DFT results

Ga₂AlP₃ (space group P3m1, trigonal); PET-OMat-S (machine-learned potential); volume 20.9 Å³ per atom
ordered Si₀.₅Sn₀.₅ (space group Imm2, orthorhombic), biaxial ε_∥ = +1.2%, (001) plane; DFT (LDA); volume 26.1 Å³ per atom
MgZnSn₂O₆ (space group R3, rhombohedral), biaxial ε_∥ = +1.2%, (0001) plane; SevenNet-0 (machine-learned potential); volume 12.0 Å³ per atom
Ge₂Sb₂Se₂Te₃ (space group Cm, monoclinic), biaxial ε_∥ = +4.5%, (001) plane; DFT-PBE; volume 33.5 Å³ per atom
ordered Cd₀.₅Zn₀.₅Te (space group P4̄m2, tetragonal), biaxial ε_∥ = -2.4%, (110) plane; bond-order (force field); volume 29.9 Å³ per atom
IrPtSi2 (space group Pmn21); SevenNet-0 (machine-learned potential); volume 15.0 Å³ per atom
3R-LaCuO₂, biaxial ε_∥ = +0.75%, (0001) plane; DFT-PBE; volume 18.5 Å³ per atom; vs experiment: unstrained LaCuO2 (R-3m): volume = 18.10 Å³/atom (diffraction)
Rb₂O₆IBr (space group Cm, monoclinic); DFT-PBEsol; volume 17.8 Å³ per atom
Pt₄NiSi₅ (space group P3m1, trigonal); SevenNet-l3i5 (machine-learned potential); volume 15.9 Å³ per atom
Ti₂MoNbRu₄ (space group Pmmm, orthorhombic); PET-MAD-S 1.6 (machine-learned potential); volume 14.9 Å³ per atom
14H-silicon carbide (space group P3m1, trigonal), uniaxial strain ∥ [112̄0]: -1.6%; DFT-PBEsol; volume 10.2 Å³ per atom; vs experiment: unstrained SiC (P3m1): volume = 10.35 Å³/atom (diffraction)
silver cobalt oxide (space group R3̄m, rhombohedral), uniaxial strain ∥ [0001]: +0.75%; DFT-PBEsol; volume 10.7 Å³ per atom
Pb₂HgSeTe₂ (space group I4mm, tetragonal); DFT-PBE; volume 32.0 Å³ per atom
ordered AlP₀.₆As₀.₄ (space group R3m, rhombohedral); r2SCAN+D4; volume 21.3 Å³ per atom
Sc₃BSn (space group Pm3̄m, cubic); DFT-PBEsol; volume 19.5 Å³ per atom; vs experiment: volume = 19.10 Å³/atom (diffraction)
Ru₂CoNiSi₈ (space group P4mm, tetragonal); DFT-PBE; volume 14.1 Å³ per atom
Mg₂InAl₃O₈ (space group Cm, monoclinic); DFT-PBEsol; volume 10.5 Å³ per atom
β-GaAlO₃, biaxial ε_∥ = +3.6%, (010) plane; r2SCAN+D3(BJ)-ATM; volume 10.5 Å³ per atom
YScV₂O₆ (space group P3̄m1, trigonal); DFT-PBE; volume 12.0 Å³ per atom
SnSi3O8 (space group Cmmm), Cmmm order; SevenNet-0 (machine-learned potential); volume 9.1 Å³ per atom
cubic barium titanate, biaxial ε_∥ = -2%, (111) plane; DFT-PBE; volume 12.7 Å³ per atom; vs experiment: unstrained BaTiO3 (Pm-3m): volume = 12.86 Å³/atom (diffraction)
HfNb₂N₃ (space group C2/m, monoclinic); DFT-r2SCAN; volume 11.1 Å³ per atom
GeSb₂S₂Te₂ (space group Cm, monoclinic), external pressure of 1 GPa; DFT-PBEsol; volume 27.0 Å³ per atom
SiTi (space group Fm3̄m, cubic), biaxial ε_∥ = -0.5%, (001) plane; DFT-PBE; volume 16.4 Å³ per atom